Calculated properties

compound  space group  method  result  measured
LiFeO2 (lithium iron(III) oxide)  P4_12_12, #92  r2SCAN+U  density 3.42 g/cm³  LiFeO2 (cubic, Fm-3m): density = 4.368 g/cm³ (single crystal)
high-temperature monoclinic bismuth phosphate  -  r2SCAN meta-GGA  volume 14 Å³ per atom  volume = 13.44 Å³/atom (diffraction)
Cs3Mg2ZnBi3  Cmme  r2SCAN+rVV10  volume 36 Å³ per atom  -
CrB-type vanadium monoboride  -  r2SCAN meta-GGA  shear modulus 247.2 GPa; Young's modulus 577 GPa  -
Cs2HfI6 (cesium hafnium iodide)  Fm-3m, #225  HSEsol  net magnetic moment 0.0 μB per atom  -
Ba2Ca2As2Te  R-3m, #166  r2SCAN+rVV10  net magnetic moment 0.0 μB per atom  -
NaSnN  P6_3mc, #186  r2SCAN+rVV10  formation energy -0.2 eV per atom  -
LiCu3TiS4  P-43m, #215  DFT (PBE)  density 3.70 g/cm³; energy above competing phases -52 meV/atom; cohesive energy 4.15 eV/atom  -
LiYCoN2  P2_1/c, #14  r2SCAN meta-GGA  net magnetic moment 0.0 μB per atom  -
BaCd2Bi2  I4/mmm, #139  r2SCAN meta-GGA  net magnetic moment 0.0 μB per atom  -
UFe4Al8  I4/mmm, #139  DFT (PBE)  net magnetic moment 0.3 μB per atom  -
Tl4Mg2FeCl11  Amm2, #38  r2SCAN+U+rVV10  volume 27 Å³ per atom  -